First-principles data

PBE0@PBE gives a two-dimensional (2D) nanosheet of beta-GaSe (layer number N = 1) a calculated smallest direct gap of 3.677 eV. As measured, bulk GaSe (P63/mmc) has a smallest direct gap of 1.97 eV (powder, diffuse reflectance). PBE0@PBE gives the (010) surface of LaYO3 in P21/m (5.6 Å film) a calculated smallest direct gap of 4.766 eV. PBEsol predicts that the (10-10) surface of wurtzite InP in P63mc (14.5 Å film) has a calculated smallest direct gap of 0.784 eV. Experimentally, InP (P63mc) has a band gap of 1.42 eV (nanostructure, 300 K, photoluminescence). LDA predicts that GaP(110) (21.1 Å thick film) has a calculated smallest direct gap of 1.583 eV. When bulk GaP (zincblende, F-43m) is measured, the smallest direct gap is 2.78 eV (300 K, at zone centre). HSE06 gives a two-dimensional (2D) nanosheet of rhombohedral Bi$_{2}$Se$_{3}$ in R-3m (3-layer stack) a calculated smallest direct gap of 0.788 eV. As measured, Bi2Se3 (tetradymite-type layered, R-3m) has an optical gap of 0.82 eV (few layers, film, 2 layers, optical absorption). HSE06@PBE gives In$_{3}$P$_{2}$As(11-20) in P3m1 (8.4 Å thick film) a calculated smallest direct gap of 1.744 eV. PBE predicts that a (111)-oriented slab of Cs$_{2}$GeCl$_{6}$ (approximately 11 Å thick) has a calculated smallest direct gap of 2.298 eV. PBEsol gives monoclinic ZnWO$_{4}$(001) (7.5 Å thick film) a calculated smallest direct gap of 2.843 eV. HSE06@PBE predicts that YGaAlN$_{3}$(100) in P2$_{1}$ (15.3 Å thick film) has a calculated smallest direct gap of 3.046 eV. HSE06@PBE predicts that a two-dimensional (2D) nanosheet of MoSeTe in P6$_{3}$mc (layer number N = 1) has a calculated smallest direct gap of 1.898 eV. r²SCAN gives ZnGeAs$_{2}$(11-20) in R3m (4.0 Å thick film) a calculated smallest direct gap of 1.335 eV. As measured, bulk ZnGeAs2 (chalcopyrite, I-42d) has a band gap of 1.15 eV (at Γ). HSE06@PBE predicts that InAl$_{2}$As$_{3}$(11-20) in P3m1 (8.2 Å thick film) has a calculated smallest direct gap of 2.114 eV. HSE06 predicts that a two-dimensional (2D) nanosheet of PbSnO$_{2}$ in Pmm2 (2-layer stack) has a calculated smallest direct gap of 2.224 eV. HSE06 gives Sn$_{2}$GeSi in R3m a calculated smallest direct gap of 0.547 eV. r2SCAN+D4 predicts that BiSbSe$_{3}$ in R3m (remark: doubtful: the gap is so narrow that the bands may be crossed or inverted) has a calculated smallest direct gap of 0.143 eV. PBEsol predicts that CsTlP2S6 in Imm2 has a calculated smallest direct gap of 1.611 eV. HSE06 predicts that In$_{2}$S$_{3}$(11-20) in R-3 (9.7 Å thick film) has a calculated smallest direct gap of 2.186 eV. In experiments on bulk In2S3 (β, I41/amd), the smallest direct gap is 2.03 eV (300 K, optical). HSE06 predicts that the (001) surface of galena (PbS) in Fm-3m (11.8 Å thick film) has a calculated smallest direct gap of 1.786 eV. Experiment gives bulk PbS (rocksalt, Fm-3m) a smallest direct gap of 0.41 eV (300 K, direct). WC predicts that MgO has a calculated smallest direct gap of 4.781 eV. As measured, it has a band gap of 7.77 eV (rocksalt, 300 K). HSE06@PBE predicts that PbCl2-type BaI$_{2}$(001) (10.8 Å thick film) has a calculated smallest direct gap of 5.070 eV. PBE predicts that the (11-20) surface of CdHgZn3S5 in R3m (7.8 Å film) has a calculated smallest direct gap of 1.833 eV. PBE+D3 gives AlN(10-10) (10.8 Å thick film) a calculated smallest direct gap of 2.749 eV. Experimentally, bulk AlN (2H, P63mc) has a band gap of 6.2 eV (300 K). HSE06@PBE gives LuInO$_{3}$(0001) in R-3 (9.8 Å thick film) a calculated smallest direct gap of 3.797 eV. HSE06@PBE gives Ag$_{2}$Se(100) in Cmcm (4.5 Å thick film) a calculated smallest direct gap of 2.808 eV. When bulk Ag2Se (P212121) is measured, the band gap is 0.07 eV (approximate). HSE06@PBE gives InAlN$_{2}$(11-20) in P3m1 (5.0 Å thick film) a calculated smallest direct gap of 1.809 eV. As measured, Al0.5In0.5N (alloy, wurtzite, P63mc) has an optical gap of 2.56 eV (film, sputtered on sapphire, degenerate n-type 10^20-10^21 cm-3, Burstein-Moss shifted). LDA predicts that Sn$_{2}$SSe in Pmn2$_{1}$ has a calculated smallest direct gap of 0.760 eV. PBE+D3(BJ) predicts that a sheet of Mo2SSe2Te in P21/m (1 layer) has a calculated smallest direct gap of 1.386 eV. LDA gives a two-dimensional (2D) nanosheet of MgAl$_{2}$H$_{8}$ in P-3m1 (2-layer stack) a calculated smallest direct gap of 4.398 eV. PBE+D3(BJ) gives a two-dimensional (2D) nanosheet of matlockite-type BiOI (layer number N = 1) a calculated smallest direct gap of 1.994 eV. Experiment gives bulk BiOI (P4/nmm) a smallest direct gap of 1.94 eV (298 K, optical absorption). PBE+D3(BJ) gives β-cristobalite SiO$_{2}$(110) in I-42d (7.1 Å thick film) a calculated smallest direct gap of 3.678 eV. Experimentally, bulk SiO2 (P42/mnm) has an optical gap of 8.75 eV (single crystal, 290 K, optical absorption threshold). r2SCAN+D3(BJ) predicts that a two-dimensional (2D) nanosheet of Sb$_{2}$Se$_{2}$Te in R3m (3-layer stack) has a calculated smallest direct gap of 0.160 eV. r²SCAN gives the (11-20) surface of AgBiAsI in R3m (12.5 Å film) (remark: doubtful: the cells may differ in a second way, such as a distortion that only some of them made, so their differences needn't come from the stated change) a calculated smallest direct gap of 1.247 eV.